{"compound": "trigonal OTi6", "space_group": "P-31c", "system": "+3.6% biaxial strain in the (10-10) plane", "method": "GFN1-xTB (tight binding)", "elastic strain energy [meV atom⁻¹]": 31.93, "mean in-plane stress (negative in compression) [GPa]": 8.278}
{"compound": "orthorhombic AuSn", "space_group": "Cmmm", "method": "GGA-PBEsol", "bulk modulus [GPa]": 91}
{"compound": "tetragonal O2Sn", "space_group": "I-42d", "measured": "O2Sn (rutile, P42/mnm): band gap 3.8 eV (powder, UV-vis-NIR diffuse reflectance)", "method": "Hartree-Fock", "calculated direct band gap [eV]": 12.46}
{"compound": "orthorhombic CuHfLiNbSn4", "space_group": "Pmm2", "method": "GGA-PBEsol", "N(E) within ~0.2 eV of E_F [states/eV per atom]": 0.252}